Calculated properties

With PBE+D3(BJ), we obtain for PtTaAs₂Cl₂ (No. 6) a density of states within about 0.2 eV of the Fermi energy of 0.287 states/eV per atom.
With PET-OMat-S (machine-learned potential), we obtain for NiAgAl2 (R3m) a cell volume per atom of 15 Å3/atom.
With PET-MAD-S 1.6+D3(BJ) (machine-learned potential), we obtain for wurtzite HgTe (-1.5% isotropic strain within the (112̄0) plane) a lowest optical phonon frequency at Γ (imaginary shown as negative) of 16.95 cm^-1.
Calculations on Cd₂Li₄CS₂ (No. 123) with r2SCAN meta-GGA yield a formation energy per atom of -0.4 eV atom⁻¹.
With optB88-vdW, we obtain for AlCuAgPt (No. 47) a density of states within about 0.2 eV of the Fermi energy of 0.369 states/eV per atom and an average band velocity magnitude at E_F of 7.340 10⁵ m/s.
With HSE06 hybrid DFT, we obtain for BiPb₂ScS₆ (No. 225) a computed energy gap of 0.0 eV.
With DFT (PBE), we obtain for AgCr₆Ge₄ (No. 166) a cell volume per atom of 14 Å3/atom.
Measurements on CrBr3 (R-3) find a saturation moment per atom of 0.75 μB (BiI3 type, saturation magnetization, easy axis c). Calculations on rhombohedral CrBr₃ with HSE06 hybrid DFT yield a magnetization M of 0.8 Bohr magnetons per atom.
With r2SCAN meta-GGA, we obtain for NbTaNa₂O₆ (No. 25) (under 12 GPa) a cell volume per atom of 12 Å3/atom.
Experimentally, unstrained SnS2 (P-3m1) has a highest zone-centre phonon of 339 cm⁻¹ (single crystal, room-temperature far-infrared reflectivity). Calculations on SnS₂ (No. 227) (+0.5% isotropic strain within the (001) plane) with DFT (PBE) (remark: without LO-TO splitting) yield a highest phonon wavenumber at q = 0 (without LO–TO splitting) of 303 cm^-1.
Calculations on NbZrN₂ (No. 123) (-0.5% isotropic strain within the (001) plane) with DFT (PBEsol) yield a unit cell dimension a of 3.141 Å, a lattice constant c of 4.473 Å, a volumetric mass density of 7.983 g/cc, a mean nearest-neighbour distance of 2.221 Å, a shortest center-to-vertex distance in the Zr coordination polyhedron of 2.221 Å and a longest Zr bond length in the first coordination shell of 2.237 Å.
Calculations on Al₃Cu (No. 12) ([100] axis strained uniaxially by +1.2%) with EAM (force field) yield a lowest optical phonon frequency at Γ (imaginary shown as negative) of 148.2 cm^-1.
With rev-vdW-DF2, we obtain for SnTiS₄ (No. 164) (lattice fixed to that of HfSnS₄) a mean nearest-neighbour distance of 2.536 Å and a mean distance between the titanium site and the 6 closest atoms of 2.485 Å.
Calculations on MoZrHfN₃ (No. 156) with r2SCAN+SOC yield a density of states within about 0.4 eV of the Fermi energy of 0.281 states/eV per atom.
As measured, GeSe (Pnma) has a formation enthalpy of -50.3 kJ/mol, or -0.261 eV/atom (298.15 K, fluorine combustion calorimetry). With MACE-MPA-0 (machine-learned potential), we obtain for α-GeSe (Pnma) (remark: doubtful: it includes the strain energy of another functional's geometry) a formation energy per atom of -0.2 eV atom⁻¹.
Calculations on NbW2TaSe8 (P3m1) with r2SCAN meta-GGA yield a density of states within about 0.4 eV of the Fermi energy of 0.350 states/eV per atom.
Calculations on Al4P3As (Amm2) with DFT (PBEsol) yield a cell volume per atom of 21 Å3/atom.
As measured, Cs6OCl4 (R-3c) has a volume of 38.18 Å³/atom (diffraction). With PET-OMat-S+D3(BJ) (machine-learned potential), we obtain for Cs6OCl4 (R-3c) a cell volume per atom of 39 Å3/atom.
Calculations on Ga₅In₂N₇ (No. 119) (-0.8% isotropic strain within the (001) plane) with DFT (PBEsol) yield an out-of-plane strain normal to (001) of 0.898 %.
Calculations on PtMn₃Te₄ (No. 12) (spin-polarized, FM) with WC yield a magnetization M of 1.3 Bohr magnetons per atom.
Calculations on HfSTe (No. 216) with MACE-MPA-0 (machine-learned potential) yield a cell volume per atom of 28 Å3/atom.
Calculations on CaAg₂NI (No. 123) (lattice fixed to that of Na₂CaNI) with DFT (PBE) yield a mean nearest-neighbour distance of 2.626 Å and a mean distance between the silver site and the 2 closest atoms of 2.482 Å.
With r2SCAN meta-GGA, we obtain for SnV₂O₅ (No. 36) a largest single-site spin moment (m_max) of 1.800 Bohr magnetons.
Calculations on NiPt₂RuSi₂ (No. 166) (under 5 GPa) with DFT-LDA yield a cell volume per atom of 14 Å3/atom.
In experiments on SnNiRh2 (Fm-3m), the saturation moment per atom is 0.15 μB (L2_1 Heusler, 4.2 K, in 66 kOe field). With DFT (PBEsol), we obtain for full-Heusler SnNiRh₂ a magnetization M of 0.2 Bohr magnetons per atom.
Experimentally, unstrained Li8GeO6 (P63cm) has a volume of 9.37 Å³/atom (diffraction). Calculations on Li8GeO6 (P63cm) (+0.5% uniaxial strain along [1-100]) with PET-OMat-S (machine-learned potential) yield a cell volume per atom of 10 Å3/atom.
Calculations on Ge2TiSnO6 (P4mm) with DFT (PBEsol) yield a formation energy per atom of -1.8 eV atom⁻¹.
Calculations on Ba3Sn2 (P43212) (-1% uniaxial strain along [001]) with MACE-MPA-0 (machine-learned potential) yield an energy relative to the unstrained structure of 0.501 meV atom⁻¹ and a uniaxial tensile stress (negative in compression) of -0.406 GPa.
With DFT (PBE), we obtain for MgPbSeTe (No. 160) a volumetric mass density of 6.459 g/cc, a mean nearest-neighbour distance of 2.952 Å, a unit cell dimension a of 4.271 Å, a lattice constant c of 21.39 Å and a mean distance between the magnesium site and the 6 closest atoms of 2.920 Å.
With r2SCAN meta-GGA, we obtain for SnGeO₄ (No. 65) ([010] axis strained uniaxially by +2.4%) a cell volume per atom of 11 Å3/atom.
Calculations on KLaSn2O6 (P4/mmm) (-1% biaxial strain in the (110) plane) with PBEsol+SOC yield an electron effective mass of 0.22 m0.
Calculations on a free-standing 2D crystal of CuO (lattice fixed to that of SnO) with DFT (PBE) yield a density of states within about 0.4 eV of the Fermi energy of 0.468 states/eV per atom.